Crystal & Space group & Theory & E$_{form}$ [eV/atom] & lab value \\
\hline
cubic potassium zinc fluoride & - & r2SCAN+rVV10 & -2.9 & - \\
Ba$_{24}$Nb$_{15}$O$_{60}$(SO$_4$) & #160 & r2SCAN meta-GGA & -3.1 & - \\
In$_2$Ti$_2$O$_7$ & #12 & HSE06 hybrid DFT & -2.5 & - \\
elpasolite Cs$_2$AgScBr$_6$ & - & HSEsol & -1.7 & - \\
ordered Zr$_{0.5}$Ti$_{1.5}$C & #164 & r2SCAN meta-GGA & -0.7 & - \\
CaNb$_2$O$_4$ & #57 & HSE06 hybrid DFT & -2.8 & - \\
yttrium orthovanadate & #141 & r2SCAN meta-GGA & -3.3 & - \\
ZrCuGa$_2$ & #123 & r2SCAN meta-GGA & -0.5 & - \\
CaYGa3O7 & Cmm2 & r2SCAN meta-GGA & -2.7 & - \\
Ir$_2$Ga & #62 & r2SCAN meta-GGA & -0.2 & - \\
rhombohedral BiFeO3 & R3c & r2SCAN meta-GGA & -1.5 & - \\
SrCd$_3$O$_4$ & #221 & r2SCAN+rVV10 & -1.7 & - \\
HoPtSb & #216 & r2SCAN meta-GGA & -1.4 & - \\
La4Sb3 & I-43d & r2SCAN+rVV10 & -1.3 & formation enthalpy -832.1 kJ/mol, or -1.232 eV/atom (300 K, direct-reaction isoperibol calorimetry) \\
Ti3Ga4 & I4/mmm & r2SCAN meta-GGA & -0.5 & - \\
NaLiAu2Ge2 & Imm2 & r2SCAN meta-GGA & -0.4 & - \\